First-principles data

rMS-RPBEl run on tetragonal ordered GaAs0.5Sb0.5 (No. 129) (remark: doubtful) finished: density of states within about 0.2 eV of the Fermi level = 0.320 states/eV per atom
r2SCAN+SOC run on MgRhCuIn (Pmmm) finished: density of states within about 0.2 eV of the Fermi level = 0.445 states/eV per atom, mean Fermi velocity = 6.066 10⁵ m/s
TM run on hexagonal W6GeSi2 (No. 189) finished: density of states within about 0.2 eV of the Fermi level = 0.583 states/eV per atom
HSE06 run on Y2SnN (R-3m) finished: density of states within about 0.2 eV of the Fermi level = 0.222 states/eV per atom, mean Fermi velocity = 6.913 10⁵ m/s
rSCAN run on antiperovskite tetracobalt nitride, -2% uniaxial strain along [111] finished: density of states within about 0.2 eV of the Fermi level = 0.918 states/eV per atom, spin polarisation near the Fermi level = -77.99 %, largest spin moment on one atom = 2.074 μB; vs observed: Co4N (Pm-3m): ordered moment 1.48 μB (film, for Co, 300 K, XMCD)
SCAN run on hexagonal AuAl (No. 191) finished: density of states within about 0.2 eV of the Fermi level = 0.337 states/eV per atom
HISS+SOC run on tetragonal VAgZn2 (No. 123) finished: density of states within about 0.2 eV of the Fermi level = 0.244 states/eV per atom, mean Fermi velocity = 6.657 10⁵ m/s
AM05 run on HfS (P63/mmc), on the lattice of TiS finished: density of states within about 0.2 eV of the Fermi level = 0.408 states/eV per atom, mean Fermi velocity = 4.598 10⁵ m/s
PBEsol+SOC run on orthorhombic WGeSi (No. 43) finished: density of states within about 0.2 eV of the Fermi level = 0.405 states/eV per atom
optB86b-vdW run on tetragonal Ni5GaAs (No. 123) finished: density of states within about 0.2 eV of the Fermi level = 0.234 states/eV per atom
AM05 run on rhombohedral NiCu2In4 (No. 166) finished: density of states within about 0.2 eV of the Fermi level = 0.426 states/eV per atom
vdW-DF3-opt1 run on Hf4CN3 (Cmmm) finished: density of states within about 0.2 eV of the Fermi level = 0.256 states/eV per atom